SevenNet-l3i5 (machine-learned potential) run on monoclinic Hg3 S2 Se1 (Cc) finished: enthalpy of formation = -0.16 eV/atom
BLYP run on beta-FeB (Pnma) (remark: doubtful: it includes the strain energy of another functional's geometry) finished: enthalpy of formation = -0.20 eV/atom; vs experiment: formation enthalpy -73 kJ/mol (quoted from thermochemical reference data)
DFT-r2SCAN run on orthorhombic C5 N1 Zr8 (Immm) finished: enthalpy of formation = -1.10 eV/atom
PET-OMat-S (machine-learned potential) run on trigonal Hf1 Mo3 V8 (P3m1) finished: enthalpy of formation = 0.00 eV/atom
DFT-HSE06 run on orthorhombic Ga1 Ni1 Yb1 (Pnma) (remark: doubtful: it includes the strain energy of another functional's geometry) finished: enthalpy of formation = -0.39 eV/atom
DFT-r2SCAN run on orthorhombic Mg1 Sb2 Sr2 (Cmc2₁) finished: enthalpy of formation = -1.13 eV/atom
DFT (LDA) run on hexagonal Ba1 Pt1 (P6₃/mmc) finished: enthalpy of formation = -0.74 eV/atom
PET-MAD-S 1.6 (machine-learned potential) run on orthorhombic N3 Sc1 Ti2 (Immm) finished: enthalpy of formation = -2.07 eV/atom
DFT (LDA) run on tetragonal Al4 As2 Ga1 Sb3 (I-4m2) (remark: doubtful: it includes the strain energy of another functional's geometry) finished: enthalpy of formation = -0.20 eV/atom
DFT-PBEsol run on tetragonal Ag1 La1 Mg1 Y1 (P4mm) finished: enthalpy of formation = -0.18 eV/atom
OFR2 run on tetragonal Ag1 Cd1 Mg1 Sc3 (I4/mmm) finished: enthalpy of formation = -0.22 eV/atom
DFT-HSE06 run on NaLiTe (P4/nmm) finished: enthalpy of formation = -1.13 eV/atom
MACE-MPA-0+D3(BJ) (machine-learned potential) run on monoclinic Al1 Bi1 Ca2 O6 (P2₁/c) finished: enthalpy of formation = -2.54 eV/atom
PET-OMat-S (machine-learned potential) run on tetragonal Mo1 W8 (I4/mmm) finished: enthalpy of formation = 0.00 eV/atom
DFT-PBEsol run on orthorhombic Co3 Cr2 Ni3 S8 (F222) finished: enthalpy of formation = -0.57 eV/atom
PBEsol+D3 run on NaO (Cmce) (remark: doubtful: it includes the strain energy of another functional's geometry) finished: enthalpy of formation = -1.23 eV/atom; vs experiment: Na2O2 (P-62m): formation enthalpy -123 kcal/mol (298 K)